Computed values

At the r2SCAN level, Pb$_{2}$HfNbSe$_{6}$ (P4/mmm) shows an average volume per atom of 27 A^3/atom.
According to MEAM (force field), CrCo3 (I4/mmm) (-1% biaxial strain in the (001) plane) has a strain energy of 1.544 meV per atom and a mean in-plane normal stress in the tension-positive convention of -2.247 GPa.
At the HSE06 level, SrCu$_{2}$O$_{2}$ (I4$_{1}$/amd) shows a calculated band-gap energy of 3.3 eV. Experimentally, it has a band gap of 3.3 eV (298 K).
According to optB86b-vdW, AgAuO2 (Cmcm) has a calculated band-gap energy of 0.0 eV.
According to N12, SrMnBi$_{2}$ (I$\bar{4}$m2) has an average volume per atom of 28 A^3/atom. In experiments on SrMnBi2 (I4/mmm), the volume is 30.32 Å³/atom (diffraction).
At the r2SCAN level, Zr$_{2}$CrN (P6$_{3}$/mmc) (remark: not the ground state) shows a calculated band-gap energy of 0.0 eV.
According to MS2, a nanosheet of NbS$_{2}$ (in-plane uniaxial ε = +2%, ⊥ shortest lattice translation) has a density of states within about 0.2 eV of the Fermi energy of 0.639 states/eV per atom.
According to HSE06, Mg4GeTeSe4 (I4/m) has a calculated band-gap energy of 1.2 eV.
At the HISS level, A15 Cr$_{3}$Pt (Pm$\bar{3}$n) shows a density of states within about 0.2 eV of the Fermi energy of 1.002 states/eV per atom.
At the LDA level, Co$_{4}$RuNi (P$\bar{6}$m2) (remark: doubtful: it includes the strain energy of another functional's geometry) shows an E$_{form}$ of 0.1 eV atom⁻¹.
At the r2SCAN level, Ta$_{5}$Zr$_{2}$ (I4/mmm) shows a density of states within about 0.2 eV of the Fermi energy of 1.309 states/eV per atom.
According to HSEsol, GeHfO3 (Pm-3m) has an absorption edge at α = 10 μm⁻¹ of 3.303 eV, an optical reflectivity at a wavelength of 589 nm of 22.01 %, a n(589 nm) of 2.768, a k at 589 nm of 0.000, a n(193 nm) of 1.710 and a k at 193 nm of 1.759.
According to PBEsol, FeCo$_{4}$Pt$_{8}$ (C2/m) (under 8 GPa) has an average volume per atom of 13 A^3/atom.
According to LDA, Sr$_{2}$Fe$_{2}$OSe$_{2}$F$_{2}$ (I4/mmm) (FM ordering) has a magnetic moment of 0.8 μB per atom.
According to HSEsol, CuAl2-type AgIn$_{2}$ (uniaxial [110] strain of +1.5%) has a calculated band-gap energy of 0.0 eV. Measurements on unstrained AgIn2 (C16, I4/mcm) find a band gap of 0 eV (a metal, no gap).
According to r2SCAN, NaLiZnTe$_{2}$ (P3m1) (+3% (0001) biaxial strain) has a calculated direct band gap of 1.207 eV.
According to PBEsol, HfSiO4 (Cmmm) has a total (electronic + ionic) dielectric constant of 22. Experiment gives HfSiO4 (amorphous) a static permittivity of 11.
According to HSE06, PbPt2S3Se3 (Cm) has a density of states within about 0.2 eV of the Fermi energy of 0.050 states/eV per atom.
According to PBEsol+U+SOC, BaPtAl$_{2}$ (Cmcm) has a calculated band-gap energy of 0.0 eV.
According to r2SCAN, Ga7P2As3Sb2 (Cm) has an E$_{form}$ of -0.4 eV atom⁻¹.
According to PBEsol, CaNiSi$_{3}$ (Cmmm) has a lowest zone-centre optic mode frequency (negative when imaginary) of 99.01 cm⁻¹.
According to HSE06, TiCo$_{3}$B$_{2}$ (P6/mmm) has a magnetic moment of 0.3 μB per atom.
According to r2SCAN, Ba$_{3}$GeO$_{5}$ (P$\bar{4}$3m) has an average volume per atom of 19 A^3/atom.
At the r2SCAN level, Cu$_{2}$CdGeS$_{2}$Te$_{2}$ (Fmm2) (uniaxial [001] strain of +1.5%) shows a strain energy of 0.676 meV per atom and a uniaxial tensile stress (negative in compression) of 0.655 GPa.
According to r2SCAN, Mn2RhSe4 (C2/m) (spins parallel) has a magnetic moment of 1.3 μB per atom.
At the WC level, TiIrCu$_{4}$ (F$\bar{4}$3m) shows a density of states within about 0.2 eV of the Fermi energy of 0.795 states/eV per atom.
At the vdW-DF2 level, Ag$_{2}$CdGeS$_{3}$Te (P1) (remark: doubtful: it includes the strain energy of another functional's geometry) shows an energy relative to the Cm ordering of 3.141 meV per atom.
At the HSE06+D3 level, C$_{7}$H$_{5}$NO$_{5}$ (P$\bar{1}$) shows an average volume per atom of 10 A^3/atom. When it is measured, the volume is 10.21 Å³/atom (298 K, diffraction).
According to HSE06, CsTl$_{2}$OCl (P4/mbm) has a calculated band-gap energy of 0.0 eV.
At the PBEsol level, IrBO$_{3}$ (R$\bar{3}$c) shows a 50th-percentile optical transition energy of 5.952 eV.
At the HSE06 level, SrCaMg2Cu4 (P4/mmm) (+2% uniaxial strain along [100]) shows a density of states within about 0.4 eV of the Fermi energy of 0.335 states/eV per atom.
According to PET-OMat-S (machine-learned potential), BaPdNiAl$_{5}$ (Imm2) (remark: without LO-TO splitting) has a highest phonon wavenumber at q = 0 (without LO–TO splitting) of 409 cm⁻¹.